DFT results

With DFT (PBEsol), we obtain for Al3ZnTi2 (#194) a B_0 of 120 GPa.
With DFT (r2SCAN), we obtain for a N atom occupying an O lattice site (N(O)) (2-fold site) in bismuth tungstate (#136) (1 of 24 replaced) a substitution energy E_sub of 4.32 eV.
With WC, we obtain for a Cu atom occupying a Pd lattice site (Cu(Pd)) in PdCo2 (#139) (with 20% copper) a D(E) averaged from about 0.4 eV below to about 0.4 eV above E_F of 0.986 states/eV per atom, a spin polarization near the Fermi level of -57.95 %, a total spin moment per cell of 17.97 Bohr magnetons and a maximum site-projected spin moment of 1.735 Bohr magnetons.
Calculations on La3Co2Ga3 (C2/m) with DFT (r2SCAN) yield a D(E) averaged from about 0.2 eV below to about 0.2 eV above E_F of 0.513 states/eV per atom.
Calculations on GaAlCs2C4O12 (#2) with DFT (r2SCAN) yield an enthalpy of formation of -1.95 eV per atom.
With hybrid DFT (HSE06), we obtain for a Cu atom occupying an Au lattice site (Cu(Au)) (11-fold site) in Sn2Zn3Au2 (#194) (1 of 12 replaced) a D(E) averaged from about 0.4 eV below to about 0.4 eV above E_F of 0.293 states/eV per atom.
Calculations on Fe substituting for Cd in chalcopyrite CdGeAs2 (I-42d) (1 in 8) with vdW-DF2 yield a computed electronic gap between occupied and empty levels of 0.000 eV.
Calculations on the (010) surface of Mg2CdZnO4 (Cm) (6.7 Å film) with hybrid DFT (HSE06) yield an EA of 3.32 eV.
With hybrid DFT (HSE06), we obtain for the ZnCaBa(110) surface (#123) (film thickness 10.9 Å) (remark: doubtful: it includes the strain energy of another functional's geometry) a surface energy per unit area of 0.41 J m-2.
With HSE06+D3, we obtain for InSe2 (#12) an average spacing between neighboring layers of 11.09 Å.
With DFT (r2SCAN), we obtain for CrCs2F6 (#225) an average volume per atom of 19.9 Å³ per atom. In the lab, it shows a volume of 20.40 Å³/atom (diffraction).
Calculations on the (11-20) surface of Ru5Ni3 (P-6m2) (6.6 Å film) with DFT (r2SCAN) yield a D(E) averaged from about 0.2 eV below to about 0.2 eV above E_F of 1.555 states/eV per atom.
Calculations on the (11-20) surface of TaMo2CN2 (P-6m2) (7.2 Å film) with hybrid DFT (HSE06) yield a workfunction of 4.58 eV.
Calculations on a Fe atom occupying a vanadium lattice site (Fe(V)) in CsCl-type RuV (with 12.5% iron) with PBEsol+DMFT yield a highest long-lived on-site d-electron moment in the paramagnetic (PM) phase of 2.705 Bohr magnetons and a largest unscreened (instantaneous) d-shell local moment of 2.897 Bohr magnetons.
With r2SCAN+rVV10, we obtain for ReLi2I6 (#162) (remark: not the ground state) an average volume per atom of 32.8 Å³ per atom.
With DFT (r2SCAN), we obtain for Al3CoRu2 (#123) a unit-cell edge length a of 2.938 Å and a unit-cell edge length c of 8.807 Å.